DFT results

Compound	Space group	System	Functional	Volume [Å³ per atom]	observed
BiTaSe4	P-6m2	biaxially strained by +1.5% in the (0001) plane	PBE+D3(BJ)	24.5	-
TiMoN2	P-6	biaxially strained by +3% in the (0001) plane	GGA-PBEsol	10.7	-
HfCo2	Fd-3m	at p = 9 GPa	PET-OMAD-S (machine-learned potential)	12.4	HfCo2 (Fd-3m) at ambient pressure: volume = 13.68 Å³/atom (diffraction)
Sc5RuN6	P-3m1	-	PET-OMat-S (machine-learned potential)	11.2	-